Simulation summary

When CuNb2Sb3 [P-4m2] (+0.75% uniaxial strain along [001]) is calculated with MN12-SX, the average DOS within approximately ±0.2 eV of the Fermi level is 0.393 states/eV per atom. We ran r²SCAN on L12 Ni3Fe [Pm-3m] (-1% uniaxial strain along [110]) and found that its average DOS within approximately ±0.2 eV of the Fermi level is 0.587 states/eV per atom, its mean magnitude of the group velocity on the Fermi surface is 3.883 10⁵ m/s, its spin polarization around the Fermi energy is -55.57 %, its largest local magnetic moment (spin contribution) is 3.206 μB, its elastic strain energy is 1.075 meV atom⁻¹ and its uniaxial tensile stress (negative in compression) is -3.159 GPa. Experimentally, unstrained Ni3Fe (Cu3Au type, Pm-3m) has an ordered moment of 2.97 μB (for Fe, ordered, neutron diffraction). When Au (ε_[111] = +1.5%, uniaxial) is calculated with MS0, the average DOS within approximately ±0.2 eV of the Fermi level is 0.281 states/eV per atom, the mean magnitude of the group velocity on the Fermi surface is 13.52 10⁵ m/s, the polarization-averaged intraband plasma energy is 9.045 eV, the in-plane Drude plasma frequency is 9.093 eV, the intraband plasma frequency ω_p (E ∥ c) is 8.947 eV and the directionally averaged resistivity–mean free path product is 8.275 10⁻¹⁶ Ω m². In the lab, unstrained Au (Fm-3m) shows a plasma energy of 8.9 eV (Drude fit with constant interband permittivity), a plasma energy of 9.03 eV (Drude fit by eye to infrared optical constants) and a plasma energy of 9.03 eV. When La2Ag3In [Cm] is calculated with HSE06, the average DOS within approximately ±0.2 eV of the Fermi level is 0.587 states/eV per atom. We ran LDA (VWN) on AgPd2Lu [P4/mmm, No. 123] and found that its average DOS within approximately ±0.2 eV of the Fermi level is 0.451 states/eV per atom and its mean magnitude of the group velocity on the Fermi surface is 2.770 10⁵ m/s. When Sc6O [P-31m] (-3% uniaxial strain along [0001]) is calculated with PBEsol, the average DOS within approximately ±0.2 eV of the Fermi level is 1.390 states/eV per atom, the elastic strain energy is 6.645 meV atom⁻¹ and the uniaxial tensile stress (negative in compression) is -3.642 GPa. When GaMg2 [P-62m, No. 189] is calculated with HSE06, the average DOS within approximately ±0.2 eV of the Fermi level is 0.232 states/eV per atom. When ZnNb2Hf2 [I4/mmm, No. 139] is calculated with LDA, the average DOS within approximately ±0.2 eV of the Fermi level is 1.024 states/eV per atom. We ran HISS on Ag6Si [C2/m, No. 12] and found that its average DOS within approximately ±0.2 eV of the Fermi level is 0.205 states/eV per atom. We ran PBEsol on TiMn2Mg2 [I4/mmm, No. 139] (remark: doubtful) and found that its average DOS within approximately ±0.2 eV of the Fermi level is 0.715 states/eV per atom, its spin polarization around the Fermi energy is -45.88 %, its polycrystalline shear modulus in the Voigt-Reuss-Hill approximation is 54.05 GPa, its isotropic Young's modulus in the Voigt–Reuss–Hill (VRH) scheme is 130.6 GPa, its elastic stiffness coefficient c11 is 156.2 GPa and its elastic stiffness coefficient c12 is 44.30 GPa. When InNiPd [P4/nmm, No. 129] is calculated with HSE06, the average DOS within approximately ±0.2 eV of the Fermi level is 0.374 states/eV per atom. When Ti3Zr3Ge2As [P-62m, No. 189] is calculated with PBEsol, the average DOS within approximately ±0.2 eV of the Fermi level is 0.377 states/eV per atom, the polycrystalline shear modulus in the Voigt-Reuss-Hill approximation is 86.41 GPa, the isotropic Young's modulus in the Voigt–Reuss–Hill (VRH) scheme is 216.4 GPa, the elastic stiffness coefficient c11 is 261.9 GPa, the elastic stiffness coefficient c12 is 79.85 GPa and the elastic stiffness coefficient c13 is 106.0 GPa. When AlTiSr2O6 [Fm-3m, No. 225] is calculated with TM, the average DOS within approximately ±0.2 eV of the Fermi level is 0.436 states/eV per atom. We ran r2SCAN+rVV10 on AlCuPt2 [P4/mmm, No. 123] and found that its average DOS within approximately ±0.2 eV of the Fermi level is 0.182 states/eV per atom, its mean magnitude of the group velocity on the Fermi surface is 6.594 10⁵ m/s, its polarization-averaged intraband plasma energy is 4.359 eV, its in-plane Drude plasma frequency is 3.843 eV, its intraband plasma frequency ω_p (E ∥ c) is 5.241 eV and its directionally averaged resistivity–mean free path product is 20.11 10⁻¹⁶ Ω m². When AlB2-type TaB2 [P6/mmm, No. 191] (uniaxially strained by -3% along [11-20], zero transverse strain) is calculated with MS2, the average DOS within approximately ±0.2 eV of the Fermi level is 0.324 states/eV per atom and the mean magnitude of the group velocity on the Fermi surface is 9.032 10⁵ m/s. We ran mBEEF on WCuAl [P3112] and found that its average DOS within approximately ±0.2 eV of the Fermi level is 0.573 states/eV per atom. When B2 InRh (-3% biaxial (001) strain at constant perpendicular cell length) is calculated with PBEsol, the average DOS within approximately ±0.2 eV of the Fermi level is 0.436 states/eV per atom, the mean magnitude of the group velocity on the Fermi surface is 5.111 10⁵ m/s, the elastic strain energy is 32.84 meV atom⁻¹ and the direction-averaged in-plane stress σ_ip (positive for tension) is -11.97 GPa. When TiO3 [P6322, No. 182] (constrained to the IrO3 lattice) is calculated with r²SCAN, the average DOS within approximately ±0.2 eV of the Fermi level is 0.183 states/eV per atom and the spin polarization around the Fermi energy is -100 %. We ran HISS on HgAg2LaSi [I4mm, No. 107] and found that its average DOS within approximately ±0.2 eV of the Fermi level is 0.328 states/eV per atom. We ran r²SCAN on Pd3Pt [P-6m2, No. 187] (constrained to the PtAu3 lattice) and found that its average DOS within approximately ±0.2 eV of the Fermi level is 2.368 states/eV per atom, its mean magnitude of the group velocity on the Fermi surface is 2.271 10⁵ m/s, its polarization-averaged intraband plasma energy is 5.697 eV, its in-plane Drude plasma frequency is 6.216 eV, its intraband plasma frequency ω_p (E ∥ c) is 4.482 eV and its directionally averaged resistivity–mean free path product is 5.390 10⁻¹⁶ Ω m². We ran r²SCAN on TaNb2N3 [Amm2] and found that its average DOS within approximately ±0.2 eV of the Fermi level is 0.059 states/eV per atom. We ran r²SCAN on L12-ordered Pt3Cr ((110)-plane biaxial strain: +1.5%) and found that its average DOS within approximately ±0.2 eV of the Fermi level is 1.272 states/eV per atom, its mean magnitude of the group velocity on the Fermi surface is 3.069 10⁵ m/s, its spin polarization around the Fermi energy is 49.62 %, its largest local magnetic moment (spin contribution) is 3.221 μB, its elastic strain energy is 7.861 meV atom⁻¹ and its direction-averaged in-plane stress σ_ip (positive for tension) is 5.681 GPa. In the lab, unstrained Pt3Cr (Pm-3m) shows an ordered moment of 2.88 μB (for Cr, polarized neutron diffraction). When RuB2 [Pmmn] (-0.5% biaxial strain in the (100) plane) is calculated with r2SCAN+SOC, the average DOS within approximately ±0.2 eV of the Fermi level is 0.197 states/eV per atom, the elastic strain energy is 0.974 meV atom⁻¹ and the direction-averaged in-plane stress σ_ip (positive for tension) is -3.367 GPa. When ZrYB4 [P6/mmm, No. 191] is calculated with PBEsol, the average DOS within approximately ±0.2 eV of the Fermi level is 0.236 states/eV per atom, the polycrystalline shear modulus in the Voigt-Reuss-Hill approximation is 202.3 GPa, the isotropic Young's modulus in the Voigt–Reuss–Hill (VRH) scheme is 458.3 GPa, the elastic stiffness coefficient c11 is 489.6 GPa, the elastic stiffness coefficient c12 is 45.74 GPa and the elastic stiffness coefficient c13 is 102.7 GPa.